First-principles data

We ran PET-OMAD-S (machine-learned potential) on tetragonal Ba<sub>2</sub>Sr<sub>2</sub>Zn<sub>4</sub>Si<sub>3</sub>Ge (space group I4mm) and found that its volume is 23.7 Å³/atom. When InGaSe2 (space group P3m1) (at 1.5 GPa) is calculated with r2SCAN+D3(BJ), the volume is 25.7 Å³/atom. When BeZnAt4 (space group C2) is calculated with rVV10, the volume is 38.6 Å³/atom. When orthorhombic Sn<sub>2</sub>CP<sub>4</sub> (space group Aea2) is calculated with PET-OMat-S (machine-learned potential), the volume is 25.7 Å³/atom. When 3R-silver aluminate (+0.8% biaxial strain in the (10-10) plane) is calculated with r2SCAN+D4, the volume is 11.0 Å³/atom. Experimentally, unstrained AgAlO2 (P63/mmc) has a volume of 11.09 Å³/atom (diffraction). When tetragonal Co<sub>2</sub>CuSn (space group P4/mmm) is calculated with r²SCAN (remark: doubtful: it relaxed to a cell whose proportions differ from the given one's by over 8%), the volume is 13.5 Å³/atom. When zinc blende gallium nitride is calculated with LAK, the volume is 11.8 Å³/atom. Experiment gives GaN (P63mc) a volume of 11.52 Å³/atom (diffraction). We ran MS2 on orthorhombic NbVB<sub>4</sub> (space group Pmmm) (1 + 1 superlattice) and found that its volume is 8.5 Å³/atom. When RuGa2 (space group Fddd) (+1% biaxial strain in the (100) plane) is calculated with PET-OMAD-S (machine-learned potential), the volume is 14.0 Å³/atom. When SnSi2 (space group I-4m2) (at 2 GPa) is calculated with GGA-PBEsol, the volume is 23.8 Å³/atom. When orthorhombic lanthanum yttrium sulfide (space group Cmcm) is calculated with r²SCAN, the volume is 24.6 Å³/atom. When BaWS4 (space group I41/a) is calculated with SevenNet-0+D3(BJ) (machine-learned potential), the volume is 27.5 Å³/atom. When orthorhombic PtTe<sub>5</sub> (space group Cmmm) is calculated with optPBE-vdW, the volume is 31.3 Å³/atom. We ran PET-OMat-S (machine-learned potential) on trigonal In<sub>2</sub>AlN<sub>2</sub>As (space group P3m1) and found that its volume is 18.0 Å³/atom. When Ba2CaGaO (space group P4/mmm) is calculated with HSE, the volume is 29.1 Å³/atom. When monoclinic Ca<sub>2</sub>La<sub>2</sub>Al<sub>3</sub>GaSi<sub>4</sub> (space group Cm) is calculated with PET-OMAD-S (machine-learned potential), the volume is 21.9 Å³/atom.